B1 LiCl, under 5 GPa; GW (G₀W₀@PBE); theoretical lowest direct bandgap: 9.755 eV [experiment: LiCl (NaCl structure, Fm-3m) at ambient pressure: band gap = 9.4 eV]
Rb (Im-3m); PET-MAD-S 1.6 (machine-learned potential); elastic stiffness c11: 2.56 GPa; elastic stiffness c12: 2.59 GPa; elastic stiffness c44: 1.90 GPa [experiment: C11 = 2.96 GPa (cubic, single crystal, 170 K), C12 = 2.44 GPa (single crystal, 298 K), C44 = 1.7 GPa (bcc, 298 K)]
cubic diamond (C), biaxial ε∥ = +0.8%, (001) plane; LCBOP (force field); atomic volume: 5.7 A^3/atom [experiment: unstrained C (Fd-3m): volume = 5.67 Å³/atom (diffraction)]
half-Heusler YNiBi; PET-OMAD-S (machine-learned potential); incompressibility: 87 GPa
In2GaP2As (I-4m2); DFT (LDA); theoretical lowest direct bandgap: 0.245 eV
TaTiMo (P3m1); DFT-PBEsol; ρλ figure of merit for basal-plane transport: 9.534 10⁻¹⁶ Ω m²; ρ × λ parallel to the c axis: 5.925 10⁻¹⁶ Ω m²; polycrystalline Poisson's ratio ν (Hill average): 0.354; aggregate compressional wave velocity VP: 5.008 km/s; polycrystalline shear wave velocity: 2.378 km/s; Debye temperature from elastic wave velocities: 314.1 K
ScInN2 (P3m1), biaxial ε∥ = -1%, (0001) plane; DFT-PBE; theoretical energy gap: 1.38 eV
TiNbB (P3m1), at the lattice parameters of TiNbC; DFT-PBEsol; ρ × λ parallel to the c axis: 24.48 10⁻¹⁶ Ω m²
ScY2GaN4 (R-3m), at the lattice parameters of ScIn2GaN4; DFT-PBEsol; theoretical energy gap: 0.40 eV
Lu2InN3 (P-3m1); TPSS; atomic volume: 12.6 A^3/atom
YAlN2 (P3m1), biaxial ε∥ = +3%, (0001) plane; MACE-MPA-0+D3(BJ) (machine-learned potential); strain energy per atom: 13.10 meV per atom; half-trace of the in-plane stress tensor (compression negative): 4.451 GPa
IrPtAg2 (P4/mmm); DFT (LDA); net magnetization: 0.00 μ_B/atom
MgZnSe2 (P3m1); DFT (LDA); electron band mass: 0.12 m₀
Na5Mg (P-62m); PET-OMAD-S (machine-learned potential); incompressibility: 10 GPa
B2 ScAg; DFT-PBEsol; intrinsic resistivity at 300 K: 22.0 uOhm cm
Ti (P6/mmm), under 4 GPa; PET-OMat-S (machine-learned potential); lowest optical phonon frequency at Γ (imaginary shown as negative): 104.7 1/cm
antifluorite Li2Te (Fm-3m); DFT-PBE; harmonic average of the effective mass of holes over crystal directions: 0.472 m₀
SrSnGe (P-6m2); DFT-PBEsol; formation energy: -0.46 eV atom⁻¹
sudburyite (PdSb); DFT-r2SCAN; ρλ figure of merit for basal-plane transport: 10.28 10⁻¹⁶ Ω m²; ρ × λ parallel to the c axis: 10.11 10⁻¹⁶ Ω m²
GaBAs2 (R-3m); DFT-PBEsol; atomic volume: 15.5 A^3/atom
fcc Cu, biaxial ε∥ = +1.6%, (001) plane; MACE-MPA-0 (machine-learned potential); atomic volume: 12.1 A^3/atom [experiment: unstrained Cu (Fm-3m): volume = 11.81 Å³/atom (diffraction)]
Pt2Cu (P-3m1); DFT (LDA); DOS within ~0.2 eV of EF: 0.957 states/eV per atom; ⟨vF⟩: 4.720 10⁵ m/s; isotropically averaged Drude plasma energy: 7.715 eV; bare in-plane plasma frequency ωp,ab: 8.247 eV; ħω_p,c: 6.522 eV; ⟨ρλ⟩ (orientational average): 5.422 10⁻¹⁶ Ω m²
TiNbTaAl5 (P4/mmm); DFT-r2SCAN; atomic volume: 16.1 A^3/atom
rutile GeO2 (P42/mnm), -3.6% biaxial strain in the (001) plane, other dimensions held; rigid-ion Morse (force field); strain energy per atom: 54.14 meV per atom; half-trace of the in-plane stress tensor (compression negative): -28.30 GPa